DFT results

DFT (PBEsol) gives a neutral vacant Sb site (site 1 of 4) in a sheet of Bi2Sb4Te9 (30-atom cell) (remark: doubtful: the moment doesn't fit the electron count, so bands are partly filled on this k-mesh) a total spin moment m_s of the cell of 0.603 μ_B and a maximum atom-resolved spin moment of 0.096 μ_B. DFT (PBE) predicts that InSb(110) surface (7.0 Å film) has a conduction band minimum below the vacuum level of 4.26 eV. Measurements on the (110) surface of InSb (F-43m) find an electron affinity of 4.59 eV (single crystal, (110) face, photoelectric threshold minus gap). SevenNet-l3i5+D3(BJ) (machine-learned potential) gives Ag8S3O (space group F-43m) (remark: doubtful: the cell and its end members may not have kept one structure) a mixing energy relative to Ag2O and Ag2S in the Pn-3m structure of 48.02 meV/atom. DFT (PBE) predicts that trigonal Sn3CuAu2 (space group P-3m1) has a D(E) averaged from about 0.4 eV below to about 0.4 eV above E_F of 0.323 states/eV per atom. DFT (PBEsol) gives tetragonal Hg5S4Se(100) surface (space group I-4m2) (4.2 Å film) a calculated min. direct gap of 1.100 eV. PBE+SOC predicts that trigonal AlGa2P2As (space group P3m1) (remark: doubtful) has a CBM effective mass of 0.37 m₀. DFT (PBE) gives Mg5Zn3 (space group Amm2) a D(E) averaged from about 0.4 eV below to about 0.4 eV above E_F of 0.319 states/eV per atom and a maximum phonon frequency at Γ (simulation cell) of 305.4 cm^-1. DFT (PBEsol) gives neutral antisite Ge on the Te sublattice in monoclinic Ge3SSeTe (space group Cm) (24-atom cell, from the pure elements) an energy of formation of 1.39 eV. DFT (PBE) gives PtAu3 (space group C2/m) a D(E) averaged from about 0.2 eV below to about 0.2 eV above E_F of 0.397 states/eV per atom and an average Fermi velocity of 7.643 10⁵ m/s. DFT (PBEsol) predicts that the (10-10) surface of CoPd (space group R-3m) (6.1 Å film) has a net magnetization of 1.10 μB per atom. DFT (PBE) predicts that F on the N site in tetragonal MoTaN (space group P4/nmm) (1 in 8) has a unit-cell edge length a of 3.100 Å, a unit-cell edge length c of 7.936 Å, an average distance from the impurity site to the 6 nearest atoms of 2.403 Å and an atomic volume change ΔΩ/Ω_0 of 1.941 %. DFT-LDA gives As on the S site (site 2 of 2) in trigonal Cd2SSe (space group P3m1) (25% As) (remark: doubtful) a total spin moment m_s of the cell of 0.155 μ_B and a maximum atom-resolved spin moment of 0.095 μ_B. DFT-LDA predicts that trigonal Al3Cu2(10-10) surface (space group P-3m1) (14.4 Å film) has a surface energy per unit area of 1.71 J m⁻². DFT-LDA gives a neutral vacant Zn site (site 1 of 6) in monoclinic Zn3S2Se (space group Cm) (36-atom cell, from the pure elements) (remark: doubtful: it includes the strain energy of another functional's geometry) an energy of formation of 4.00 eV. HSE06 hybrid DFT gives the (100) surface of Al2PAs (space group P-4m2) (9.9 Å film) an IP of 5.94 eV. PET-OMat-S (machine-learned potential) gives tetragonal SnAu2Sc2Ge (space group P-4m2) a Debye temperature from elastic wave velocities of 249.7 K. HSE06@PBE gives Na2TeO3 (space group Pma2) a calculated bandgap of 3.74 eV. PBE+D3(BJ) gives a freestanding sheet of tolbachite (CuCl2) (3 layers) a maximum atom-resolved spin moment of 0.498 μ_B. DFT (PBEsol) gives GeHf2O6 (space group C222) a formation energy from the elements of -2.77 eV per atom. DFT (PBEsol) gives the (100) surface of InGa2PAs2 (space group Imm2) (8.1 Å film) a calculated min. direct gap of 1.164 eV. r2SCAN meta-GGA gives InGaAl2P3As (space group Cm) (remark: doubtful) a CBM effective mass of 0.35 m₀. DFT (PBEsol) gives hexagonal MoZrP (space group P-62m) a formation energy from the elements of -1.09 eV per atom. BLYP predicts that a neutral vacant Fe site in isoferroplatinum (FePt3) (32-atom cell, Fe-rich) (remark: doubtful: it includes the strain energy of another functional's geometry) has an energy of formation of -0.33 eV. DFT (PBE) predicts that monoclinic GaAlIn4As6(010) surface (space group Cm) (12.6 Å film) has a conduction band minimum below the vacuum level of 3.93 eV. r2SCAN meta-GGA predicts that a neutral vacant Hg site in cubic HgBa (space group Pm-3m) (32-atom cell) has a D(E) averaged from about 0.4 eV below to about 0.4 eV above E_F of 0.798 states/eV per atom. r2SCAN+D3(BJ) predicts that a sheet of BeZnSi2C2S2 has a D(E) averaged from about 0.4 eV below to about 0.4 eV above E_F of 0.129 states/eV per atom. DFT (PBE) predicts that tetragonal WO3 (space group P4/nmm) has a cell volume per atom of 14.3 Å³ per atom. As measured, it has a volume of 13.83 Å³/atom (diffraction). DFT (PBE) predicts that orthorhombic Al4P3As (space group I212121) has a density of 2.663 g/cm³, an average nearest-neighbour interatomic distance of 2.398 Å, a unit-cell edge length a of 5.562 Å, a b-axis lattice constant of 5.562 Å, a unit-cell edge length c of 22.23 Å and a mean Al–neighbor distance (4 nearest neighbors) of 2.408 Å. DFT (PBEsol) gives orthorhombic InGa3As3Bi (space group Amm2) a unit-cell edge length a of 4.181 Å, a b-axis lattice constant of 8.399 Å, a unit-cell edge length c of 11.91 Å, a density of 6.017 g/cm³, an average nearest-neighbour interatomic distance of 2.503 Å and a mean Bi–neighbor distance (4 nearest neighbors) of 2.683 Å. PET-OMat-S+D3(BJ) (machine-learned potential) gives monoclinic SnSi3Ge2N8 (space group Pm) a bulk modulus B_0 of 150 GPa. PBE+D3(BJ) predicts that a sheet of beta-GaS (space group P63/mmc) (3 layers) has an IP of 5.77 eV. In the lab, GaS (P63/mmc) shows an ionisation energy of 6.5 eV. r2SCAN meta-GGA gives a neutral Ge vacancy (next to 4 Si) in Ge2Si (space group Pmn21) (24-atom cell) a mean outward relaxation of the nearest neighbours around the defect of -0.613 Å and a greatest distance moved by any host atom of 2.174 Å.